With r2SCAN+D3(BJ), we obtain for monoclinic MoSeTe (Pm) a density of states within about 0.4 eV of the Fermi level of 0.279 states/eV per atom. With r2SCAN meta-GGA, we obtain for trigonal IrCoCu2Al6 (P-3m1) (P-3m1 order with 33% unlike pairs) a density of states within about 0.4 eV of the Fermi level of 0.262 states/eV per atom and an energy relative to the P3m1 order of 0.238 meV/atom. Calculations on monoclinic Ni7Zn3 (C2/m) (no spin) with DFT-LDA yield a density of states within about 0.4 eV of the Fermi level of 1.189 states/eV per atom. With HSE06 hybrid DFT, we obtain for tetragonal Sm2CrMoO8 (I-4m2) (+4.5% uniaxial strain along [001], other dimensions held) (remark: doubtful: the run may have ended in a false, metastable or unconverged electronic or spin state) a density of states within about 0.4 eV of the Fermi level of 0.426 states/eV per atom, a spin polarisation near the Fermi level of 98.90 % and a largest spin moment on one atom of 5.480 μB. Calculations on SrLaVO4 (Cmcm) with OFR2 yield a density of states within about 0.4 eV of the Fermi level of 0.271 states/eV per atom, a spin polarisation near the Fermi level of 90.34 % and a largest spin moment on one atom of 1.714 μB. Calculations on orthorhombic Ba4Sr6CoPd (Pmmm) with DFT (PBEsol) yield a density of states within about 0.4 eV of the Fermi level of 1.292 states/eV per atom, a spin polarisation near the Fermi level of -17.73 % and a largest spin moment on one atom of 0.703 μB. With r2SCAN meta-GGA, we obtain for Sn3Hg3S2Te4 (Pm) a density of states within about 0.4 eV of the Fermi level of 0.253 states/eV per atom. Calculations on trigonal Ni5Ag3In4 (P3m1) with v2-sregTM yield a density of states within about 0.4 eV of the Fermi level of 0.608 states/eV per atom. Calculations on monoclinic SrLaZn2Si2 (C2/c) with DFT (PBEsol) yield a density of states within about 0.4 eV of the Fermi level of 0.493 states/eV per atom and an energy relative to the P-3m1 order of 23.46 meV/atom. With HSE06 hybrid DFT, we obtain for Co2C (Pbcn) (on the lattice of Co2N) a density of states within about 0.4 eV of the Fermi level of 0.655 states/eV per atom. With DFT (PBEsol), we obtain for MnFe11Ir4 (Pm-3m) a density of states within about 0.4 eV of the Fermi level of 1.001 states/eV per atom, a spin polarisation near the Fermi level of 8.15 % and a largest spin moment on one atom of 2.574 μB. Calculations on orthorhombic V2MoWS8 (Pmm2) (on the lattice of Ta2MoWS8) with r2SCAN-L yield a density of states within about 0.4 eV of the Fermi level of 0.523 states/eV per atom. With DFT-LDA, we obtain for CuIn3 (P3m1) a density of states within about 0.4 eV of the Fermi level of 0.421 states/eV per atom. With DFT-LDA, we obtain for tetragonal La4AsSe7 (P-4m2) a density of states within about 0.4 eV of the Fermi level of 0.181 states/eV per atom. With HSE06 hybrid DFT, we obtain for hexagonal Y2Ru6Al3B (P-6m2) (remark: doubtful: it relaxed to a cell whose proportions differ from the given one's by over 8%) a density of states within about 0.4 eV of the Fermi level of 0.533 states/eV per atom. Calculations on Mo2WVSe5Te3 (Pm) (at 1.5 GPa) with r2SCAN+D3(BJ) (remark: doubtful: the average over energy may be far from the value at the Fermi level itself, and can even change the other way) yield a density of states within about 0.4 eV of the Fermi level of 0.380 states/eV per atom. Calculations on rhombohedral YCo3 (R-3m) (+0.8% uniaxial strain along [0001]) with vdW-DF-cx yield a density of states within about 0.4 eV of the Fermi level of 1.369 states/eV per atom, a spin polarisation near the Fermi level of -53.85 % and a largest spin moment on one atom of 1.372 μB. In experiments on unstrained YCo3 (R-3m), the ordered moment is 0.8 μB (single crystal, for Co, polarised neutron diffraction). With DFT (PBEsol), we obtain for BaVAs2O8 (C2/m) (+1% biaxial strain in the (001) plane, other dimensions held) a density of states within about 0.4 eV of the Fermi level of 0.222 states/eV per atom, a spin polarisation near the Fermi level of 95.95 %, a largest spin moment on one atom of 0.747 μB, an energy relative to the unstrained cell of 1.371 meV/atom and a mean in-plane stress, positive in tension of 1.729 GPa. Calculations on monoclinic In6PBi2Sb3 (Cm) with N12 yield a density of states within about 0.4 eV of the Fermi level of 0.106 states/eV per atom. Calculations on trigonal Sn3Pb3C4Ge2 (P3m1) (at 1 GPa) with mBEEF yield a density of states within about 0.4 eV of the Fermi level of 0.181 states/eV per atom. Calculations on orthorhombic Ba2Bi2O7 (Imma) with DFT (PBEsol) yield a density of states within about 0.4 eV of the Fermi level of 0.251 states/eV per atom. Calculations on cubic Co21Ga2B6 (Fm-3m) (at 2 GPa) with DFT (PBEsol) yield a density of states within about 0.4 eV of the Fermi level of 1.175 states/eV per atom, a spin polarisation near the Fermi level of -40.34 % and a largest spin moment on one atom of 1.564 μB. With DFT-LDA, we obtain for tetragonal La2Cu2O5 (P4_2/m) a density of states within about 0.4 eV of the Fermi level of 0.377 states/eV per atom. Calculations on trigonal Ta3Nb2CrC6 (P3m1) with DFT-LDA yield a density of states within about 0.4 eV of the Fermi level of 0.429 states/eV per atom, a spin polarisation near the Fermi level of 16.96 % and a largest spin moment on one atom of 1.613 μB.